Calculated properties

Crystal  Symmetry  experiment  Method  Atomic volume [Å3/atom]
Al3RhCu  P3m1, #156  -  r2SCAN  15.0
Y6Cu6Te2Se  P-62m  -  r2SCAN  22.6
SnNbTaO6  Cm, #8  -  HSE06  14.9
KCs5S6  Amm2, #38  -  PET-OMAD-S (machine-learned potential)  36.4
AgAuTiMg  F-43m, #216  -  MACE-MPA-0 (machine-learned potential)  17.5
NaGeBiTe3  P3m1, #156  -  PBEsol  30.0
La3Ag4Sn2Ge2  C2/m  -  MACE-MPA-0 (machine-learned potential)  24.0
GaIn2Sr4  R-3m, #166  -  PBEsol  35.4
NbV3B4  Cm  -  PET-MAD-S 1.6 (machine-learned potential)  9.7
Mo2SSe3  Pmn21, #31  -  r2SCAN+rVV10+SOC  20.0
ZnAu3Ba4  Pmm2, #25  -  PET-OMAD-S (machine-learned potential)  32.5
HgZnSn4Pb2Se8  C2/m, #12  -  PET-OMat-S (machine-learned potential)  27.0
Ag2H2F5  Immm, #71  -  r2SCAN  13.3
BiCdCsBr6  P312, #149  -  PBEsol  40.5
ZrYSe3  P21/m, #11  -  r2SCAN+SOC  24.3
Ag3AsS4  I-42m  Ag3AsS4 (Pmn21): volume = 22.33 Å³/atom (diffraction)  r2SCAN  22.7